DFT results

With r²SCAN+rVV10, we obtain for D022-ScAl3 in I4/mmm a bulk modulus of 91 GPa. Measurements on ScAl3 (L12 ordered cubic, Pm-3m) find a bulk modulus of 91.5 GPa (298 K).
With HSE06, we obtain for Na₇Lu₈CuS₁₆ in Cm a computed band gap of 2.96 eV.
With r²SCAN+rVV10, we obtain for a (10-10) slab of hexagonal ReB₂ a surface energy of 3.73 J/m².
With r²SCAN+rVV10, we obtain for Y₂SbSe in P4/mmm a net moment of 0.00 μB per atom.
With HSE06, we obtain for Na₇Lu₈PdS₁₆ in C2/m a largest atomic moment of 0.73 μB, a magnetisation of 0.02 T and a lead of parallel spins over the best other order of 0.0 meV per magnetic atom.
With r²SCAN+rVV10, we obtain for a (112) slab of Zn₃Al in I4/mmm a work function of 4.18 eV.
Calculations on a (111) slab of Heusler LiNi₂Ge in Fm-3m (spin-restricted) with r²SCAN yield a surface energy of 1.28 J/m².
With LDA, we obtain for a (201) slab of Sc₂Au in Pnma a surface energy of 1.60 J/m².
Calculations on a (110) slab of D022 TaNi₃ in I4/mmm (spin-restricted) with r²SCAN+rVV10 yield a work function of 4.66 eV.
Calculations on Ga₁₆AsN₁₅ in P3m1 with r²SCANh yield an energy of formation of -0.56 eV per atom.
Calculations on a Ga interstitial in beta-V₂O₅ in P2₁/m with the study of a defect in HSE06 (on r²SCAN+rVV10's structures) yield a defect's deepest level by HSE06, from the nearer band edge of 0.73 eV.
Calculations on a (211) slab of HfSi₃₁ in I-43m with r²SCAN (remark: may be polar) yield a surface energy of 1.45 J/m².